First-principles data

* CsCu2Br3 [Cmcm], at 3 GPa: HSEsol computed smallest direct gap 3.062 eV [measured: CsCu2Br3 (Cmcm) at ambient pressure: optical gap = 3.89 eV (powder, photoluminescence excitation peak at room temperature)]
* ordered Sn0.25Si0.25Ge0.5 [R3m, No. 160], under biaxial strain of +1.6% in the (0001) plane: MACE-MPA-0 (machine-learned potential) energy relative to the unstrained cell 4.234 meV/atom, mean in-plane stress, positive in tension 1.637 GPa
* AgNaSc2Se2Te2 [P4/mmm, No. 123]: LAK volume 25.1 Å³/atom
* NaLiBi2O6 [R32]: SevenNet-0+D3(BJ) (machine-learned potential) (remark: without LO-TO splitting) highest zone-center phonon 617 cm-1
* ordered YTa0.5Nb0.5O4 [C2, No. 5], under biaxial strain of -1.5% in the (100) plane: PBEsol computed smallest direct gap 3.796 eV
* FeO [F-43m, No. 216], constrained to the FeN lattice: PBEsol (remark: doubtful) magnetic moment 0.00 μB/atom
* ordered BaZr0.5Ti0.5O3 [Fm-3m, No. 225]: r2SCAN volume 13.9 Å³/atom
* LiMnPd2 [Fm-3m, No. 225]: MS2 magnetic moment 1.14 μB/atom